Heusler SnMnPd₂ | optB88-vdW | spin moment at the Mn site: 3.93 Bohr magnetons [experimental value: ordered moment = 4.23 μB (for Mn, magnetic and neutron diffraction study)]
tetragonal Cu₂CeSi₂ (I4/mmm) | optB86b-vdW | unit-cell parameter a: 4.073 Å | c: 9.772 Å [experimental value: a = 4.092, c = 9.91 Å (198 K, diffraction)]